Simulation summary

NaFe5O8 in R3m; r2SCAN+U; V/N: 11.0 Å3/atom
NaTl-type LiCd in Fd-3m; DFT-PBE; V/N: 19.1 Å3/atom
CsInF3 in Fm-3m; r2SCAN+rVV10; V/N: 20.2 Å3/atom
MgTeO3·6H2O in R3; r2SCAN+D3; V/N: 8.8 Å3/atom
BaSn in P212121; DFT-PBE; V/N: 39.3 Å3/atom [measured: BaSn (Cmcm): volume 38.53 Å³/atom (diffraction)]
VO(PO4) in C2/m; r2SCAN+rVV10; V/N: 11.5 Å3/atom [measured: VO(PO4) (Pnma): volume 11.87 Å³/atom (diffraction)]
FeCo4 in Pnma; DFT-PBE; V/N: 11.1 Å3/atom
BaLaNiCoO6 in R-3; r2SCAN+U; V/N: 12.2 Å3/atom
WMo2C3 in P-62m; DFT-r2SCAN; V/N: 10.4 Å3/atom
beta-BiAsO4; r2SCAN+rVV10; V/N: 12.5 Å3/atom [measured: volume 12.58 Å³/atom (diffraction)]
AuIrS2 in R-3m; vdW-DF3-opt2; V/N: 19.2 Å3/atom
LiAl2SbO6 in R-3; DFT-r2SCAN; V/N: 9.4 Å3/atom
CsVBr3 in P63/mmc; r2SCAN+rVV10; V/N: 30.6 Å3/atom [measured: volume 31.36 Å³/atom (diffraction)]
YPdPb in P-62m; DFT-PBE; V/N: 23.1 Å3/atom
NH4CoF3 in I4/mcm; r2SCAN+rVV10; V/N: 7.6 Å3/atom
Al5S2Cl in P3m1; r2SCAN+rVV10; V/N: 21.4 Å3/atom
Cd3V2O8 in C2/m; DFT-r2SCAN; V/N: 13.2 Å3/atom
LiHCl2 in P-421m; r2SCAN+rVV10; V/N: 17.8 Å3/atom
NHCl4 in P-1; r2SCAN+rVV10; V/N: 21.4 Å3/atom
Rb2ZrSe3 in Cmc21; DFT-PBE; V/N: 36.0 Å3/atom
W2O3Cl4 in C2/m; r2SCAN+rVV10; V/N: 19.9 Å3/atom
Li2OsNbO6 in Pc; DFT-r2SCAN; V/N: 10.2 Å3/atom
OsPS in P21/c; DFT-r2SCAN; V/N: 15.4 Å3/atom
ordered MoAs1.5P0.5 in Cm; DFT-r2SCAN; V/N: 16.3 Å3/atom
LaUS3 in Pnma; DFT-r2SCAN; V/N: 24.0 Å3/atom
Y2MgS3F2 in I4/mmm; DFT-r2SCAN; V/N: 17.0 Å3/atom
K2CeBr6 in C2/m; r2SCAN+rVV10; V/N: 34.4 Å3/atom
YCl2F in P63/mmc; r2SCAN+rVV10; V/N: 21.1 Å3/atom
RaSrI4 in P21/m; HSEsol; V/N: 40.9 Å3/atom
PbO2 in Pnma; DFT-r2SCAN; V/N: 12.5 Å3/atom [measured: PbO2 (P42/mnm): volume 13.88 Å³/atom (diffraction)]
LaCu3Mn4O12 in P1; DFT-r2SCAN; V/N: 10.8 Å3/atom
Na2O2 in P-62m; r2SCANh; V/N: 12.0 Å3/atom [measured: volume 12.48 Å³/atom (diffraction)]